First-principles data

When CdInAlO₄ [Imma, No. 74] (+1.5% isotropic strain within the (001) plane) is calculated with HSE06@PBE, the theoretical minimum direct band gap is 2.753 eV.
We ran optB88-vdW on WSeTe [P6̄m2, No. 187] and found that its theoretical minimum direct band gap is 0.454 eV.
When a nanosheet of SnBiSbTe₄ (uniaxial ΔL/L_0 = +1% along the in-plane direction orthogonal to a shortest lattice vector) is calculated with HSE06@PBE, the theoretical minimum direct band gap is 1.035 eV.
When a nanosheet of In₂GaSe₃ is calculated with DFT (PBEsol), the theoretical minimum direct band gap is 1.772 eV.
We ran PBE0@PBE on Sr₂ZnMoO₆ [Fm3̄m, No. 225] (+0.75% isotropic strain within the (110) plane) and found that its theoretical minimum direct band gap is 4.860 eV.
We ran DFT (PBE) on SrPbTi₂O₆ [I4mm, No. 107] and found that its theoretical minimum direct band gap is 2.073 eV.
We ran GW (G₀W₀@PBE) on SiGe [Pmma] and found that its theoretical minimum direct band gap is 1.043 eV.
When SnZnS₂ [R3m, No. 160] (+1.2% isotropic strain within the (0001) plane) is calculated with HSE06@PBE, the theoretical minimum direct band gap is 1.466 eV.
When barium hydride [Fm3̄m, No. 225] is calculated with WC, the theoretical minimum direct band gap is 1.946 eV.
When berndtite (tin disulfide) [P3̄m1, No. 164] (shear strain of +5.4% between the [11̄00] and [0001] directions) is calculated with r2SCAN+rVV10, the theoretical minimum direct band gap is 2.184 eV. In experiments on unstrained SnS2 (P-3m1), the smallest direct gap is 2.88 eV (optical measurement).
When rock-salt lithium chloride [Fm3̄m, No. 225] (under uniaxial strain of +2% in the [111] direction) is calculated with r2SCAN meta-GGA, the theoretical minimum direct band gap is 7.143 eV. As measured, unstrained LiCl (rock salt, Fm-3m) has a band gap of 9.4 eV (mostly low-temperature values).
We ran HSE06 hybrid DFT on silica [P6₂22, No. 180] and found that its theoretical minimum direct band gap is 7.707 eV. Experimentally, SiO2 (P42/mnm) has an optical gap of 8.75 eV (single crystal, 290 K, optical absorption threshold).